rhombohedral BaTiO3 [R3m] (-1.6% biaxial strain in the (11-20) plane) was studied in HSE06 hybrid DFT, where its computed band gap equals 3.71 eV. In experiments on unstrained BaTiO3 (P4mm), the band gap is 3.3 eV.
BaZnGe [P-6m2] was studied in HSE06 hybrid DFT, where its computed band gap equals 0.00 eV.
Within DFT (PBEsol), ilmenite CdSnO3 [R-3] (-2.4% biaxial strain in the (10-10) plane) is found to have a computed band gap of 1.12 eV. In experiments on unstrained CdSnO3 (ilmenite, R-3), the band gap is 3.07 eV.
Within HSE06 hybrid DFT, Hf2ZrGeO8 [C222] is found to have a computed band gap of 5.68 eV.
K4Pd2S3O3 [Cm] was studied in DD-RSH-CAM, where its computed band gap equals 2.00 eV.
SnSi5 (tin silicide) [I-4m2] (at 1.5 GPa) was studied in HSE06 hybrid DFT, where its computed band gap equals 0.89 eV.
Within DFT (PBEsol), K3NaS2 (potassium sodium sulfide) [P-4m2] is found to have a computed band gap of 2.20 eV.
Within WC, LaCoGa3 [I4mm] is found to have a computed band gap of 0.00 eV.
MoTeS4 [P2/m] (+3% biaxial strain in the (100) plane) was studied in HSEsol, where its computed band gap equals 0.00 eV.
Si4GeSn3 [Cm] (-2% uniaxial strain along [100]) was studied in MS2 (remark: doubtful: the gap is so narrow that the bands may be crossed or inverted), where its computed band gap equals 0.14 eV.
Within LDA (VWN), Cs2LiAlCl6 (cesium lithium aluminum chloride) [P-3m1] is found to have a computed band gap of 4.46 eV.
SrSnSSe [Pmm2] was studied in DFT (PBEsol), where its computed band gap equals 0.26 eV.
Within r²SCANh, PbSnSeS [Pmm2] (+2% biaxial strain in the (100) plane) (remark: doubtful) is found to have a computed band gap of 0.32 eV.
AgSc4AlSe8 (silver scandium aluminum selenide) [P-42m] was studied in r²SCAN+SOC, where its computed band gap equals 1.93 eV.
CsRb3K2As2 (cesium rubidium potassium arsenide) [P3m1] was studied in LAK, where its computed band gap equals 0.39 eV.
Within r²SCAN+rVV10, intermetallic Y2RuNiZn [Imm2] (+2% biaxial strain in the (001) plane) is found to have a computed band gap of 0.00 eV.
BaSrCaFeO5 [Imm2] (at 8 GPa) was studied in PBEsol+DMFT, where its computed band gap equals 0.00 eV.
Within DFT (PBEsol), BeZn2SeTe2 [P63mc] is found to have a computed band gap of 0.83 eV.
Within r2SCAN meta-GGA, Rb4SnP2 [R-3m] is found to have a computed band gap of 0.00 eV.
intermetallic Mo5PtAl2 [P-4m2] (on the lattice of Mo5CuAl2) was studied in HISS, where its computed band gap equals 0.00 eV.
Within HSE12s, Na4In2PSb [Amm2] (on the lattice of Na4Ag2PSb) is found to have a computed band gap of 0.00 eV.
GaAl3P3Sb [Cm] (-2% uniaxial strain along [010]) was studied in HSE06 hybrid DFT, where its computed band gap equals 0.88 eV.
Ge5STe4 [C2/m] was studied in AM05, where its computed band gap equals 0.31 eV.
BaPtTeO6 [P312] was studied in AM05, where its computed band gap equals 2.12 eV.
Within HSE06 hybrid DFT, KPt2As2 (potassium platinum arsenide) [I4/mmm] is found to have a computed band gap of 0.00 eV.
LuSeH [P-6m2] was studied in HISS, where its computed band gap equals 2.59 eV.
intermetallic LaCu2Sn3 [P6/mmm] (on the lattice of LaCu2Ga3) was studied in HSE06 hybrid DFT, where its computed band gap equals 0.00 eV.
Within vdW-DF3-opt1, 1T-NbTe2 is found to have a computed band gap of 0.00 eV. When NbTe2 (C2/m) is measured, the band gap is 0 eV (a metal, no gap).
intermetallic ZnLaYAl [F-43m] was studied in HISS, where its computed band gap equals 0.00 eV.
CdHgZn2Se4 (cadmium mercury zinc selenide) [P3m1] (+4.5% shear strain between [11-20] and [1-100]) was studied in r²SCAN+D3(BJ)+SOC, where its computed band gap equals 0.49 eV.
Within evGW0@r²SCAN, MgCdSSe [P3m1] (+2% biaxial strain in the (0001) plane) is found to have a computed band gap of 2.64 eV.
intermetallic Ta5V [Cmmm] (+0.75% biaxial strain in the (010) plane) was studied in DFT (PBEsol), where its computed band gap equals 0.00 eV.